Compound	Symmetry	Case	Theory	Remark	Result	lab value
MgCu2GeSe4	No. 82	-	HSE	-	photon energy at which the absorption coefficient reaches 10 μm⁻¹ 2.263 eV; 589 nm reflectivity 26.16 %; RI at 589 nm 3.072; Im(ñ) at 589 nm 0.241; RI at 193 nm 2.533; Im(ñ) at 193 nm 1.410	-
CSe2	No. 64	-	rVV10	-	lowest Γ-point phonon frequency excluding acoustic modes (imaginary reported as negative) 32.50 cm-1	-
In2Al3As4Sb	No. 119	-	PET-MAD-S 1.6 (machine-learned potential)	-	polycrystalline shear modulus in the Voigt-Reuss-Hill approximation 30.45 GPa; Hill Young's modulus E_H 78.09 GPa; elastic stiffness constant C11 105.6 GPa; elastic stiffness constant C12 26.89 GPa; elastic stiffness constant C13 46.64 GPa; elastic stiffness constant C33 86.30 GPa	-
TeSO4	No. 15	at 8 GPa	SevenNet-l3i5+D3(BJ) (machine-learned potential)	-	mean atomic volume 13 Å^3/atom	-
K2CaPbBr6	No. 225	-	B3LYP	-	mean atomic volume 41 Å^3/atom	-
C8H32N4O16P4	No. 82	at 1 GPa	r2SCAN+D3(BJ)	-	mean atomic volume 8 Å^3/atom	-
Cu2GeS3	Imm2	+3% biaxial strain in the (100) plane	WC	-	electronic density of states near the Fermi level (within about 0.2 eV) 0.064 states/eV per atom	-
SrSnO3	Imma	at 10 GPa	GGA-PBEsol	-	calculated energy gap 2.4 eV	SrSnO3 (orthorhombic perovskite, Pnma) at ambient pressure: band gap 4.27 eV (indirect)
Cr2B	No. 140	-	MN15-L	-	589 nm reflectivity 61.66 %; RI at 589 nm 3.582; Im(ñ) at 589 nm 4.047; RI at 193 nm 1.420; Im(ñ) at 193 nm 2.592	-
MoCo4Pt	F-43m	-	r²SCAN	doubtful	formation energy 0.0 eV/atom	-
Ti5WZn2	No. 139	-	HISS	-	electronic density of states near the Fermi level (within about 0.2 eV) 0.638 states/eV per atom	-
Sr2Mo3O8	C2/m	-	GGA-PBEsol	-	electronic density of states near the Fermi level (within about 0.4 eV) 0.179 states/eV per atom	-
MgZrIrIn	No. 216	-	LDA	-	mean atomic volume 17 Å^3/atom	-
Y2FeAu	No. 123	-	r²SCAN	doubtful	electronic density of states near the Fermi level (within about 0.2 eV) 0.888 states/eV per atom; mean Fermi speed 3.787 10⁵ m/s; maximum local spin moment 2.671 Bohr magnetons; orbital contribution to the magnetic moment of the most magnetic element 0.034 Bohr magnetons	-
FeCo6Pd	No. 25	-	GGA-PBEsol	-	net magnetic moment μ 1.6 μB per atom	-
Sn2Cu5S7	No. 5	-1.2% biaxial strain in the (100) plane	WC	-	electronic density of states near the Fermi level (within about 0.4 eV) 0.343 states/eV per atom; strain energy per atom 1.590 meV per atom; half-trace of the in-plane stress tensor (compression negative) -1.104 GPa	-
TiAlO3	Pnma	+1.5% uniaxial strain along [010]	r²SCAN	-	electronic density of states near the Fermi level (within about 0.4 eV) 0.239 states/eV per atom; spin polarization around the Fermi energy 99.92 %; maximum local spin moment 0.925 Bohr magnetons; strain energy per atom 1.252 meV per atom; σ_uniaxial (tensile > 0) 2.978 GPa	-
Cu7Au	No. 187	-	GGA-PBEsol	-	formation energy 0.0 eV/atom	-
RbInI4O12	No. 5	+1% biaxial strain in the (001) plane	HSE	-	calculated energy gap 4.5 eV	-
Au2Ag6P	No. 71	-	GGA-PBEsol	-	lowest Γ-point phonon frequency excluding acoustic modes (imaginary reported as negative) 32.21 cm-1	-
AuCu3-type LuPd3	-	-	SCAN	-	mean atomic volume 16 Å^3/atom	volume 16.43 Å³/atom (diffraction)
Heusler LuNi2Sn	Fm-3m	on the lattice of UNi2Sn	r²SCAN	-	net magnetic moment μ 0.0 μB per atom	-
AlBiSe	Cmc21	-	HSE	-	electronic density of states near the Fermi level (within about 0.2 eV) 0.154 states/eV per atom	-
NbPt	No. 129	on the lattice of NbCu	HSE	doubtful	mean Fermi speed 6.750 10⁵ m/s	-
Ga6Al2Se5S3	No. 156	at 2 GPa	evGW0@r2SCAN	-	calculated lowest direct bandgap 2.812 eV	-
LiScHf2O6	No. 146	on the lattice of LiScPb2O6	GW (G0W0@PBEsol)	-	calculated lowest direct bandgap 6.750 eV	-
Cs2MnCl4	No. 139	-	GGA-PBEsol	not the ground state	hole effective mass (harmonic mean over directions) 0.601 m0; polycrystalline shear modulus in the Voigt-Reuss-Hill approximation 8.88 GPa; Hill Young's modulus E_H 23.34 GPa; elastic stiffness constant C11 39.02 GPa; elastic stiffness constant C12 11.73 GPa; elastic stiffness constant C13 12.32 GPa	-
TlBiS	No. 12	-	r2SCAN+D3(BJ)	-	electronic density of states near the Fermi level (within about 0.2 eV) 0.351 states/eV per atom	-
YCuSi	No. 194	-	rev-vdW-DF2	-	formation energy -0.7 eV/atom	-
Cd3Be2Se5	Imm2	-	GGA-PBEsol	-	polycrystalline shear modulus in the Voigt-Reuss-Hill approximation 24.19 GPa; Hill Young's modulus E_H 64.06 GPa; ν (Hill average) 0.324; isotropic aggregate V_P 4.148 km s⁻¹; polycrystalline shear wave velocity 2.117 km s⁻¹	-
InAlTe2	R-3m	-	r²SCAN	-	electronic density of states near the Fermi level (within about 0.2 eV) 0.164 states/eV per atom; mean Fermi speed 7.171 10⁵ m/s; relative energy E_rel (reference: I4/mcm structure) 116.4 meV per atom	-
GdH3	P63/mmc	+2% biaxial strain in the (0001) plane, other dimensions held	r²SCAN	-	electronic density of states near the Fermi level (within about 0.2 eV) 0.020 states/eV per atom; maximum local spin moment 6.773 Bohr magnetons; strain energy per atom 5.451 meV per atom; half-trace of the in-plane stress tensor (compression negative) 4.598 GPa	-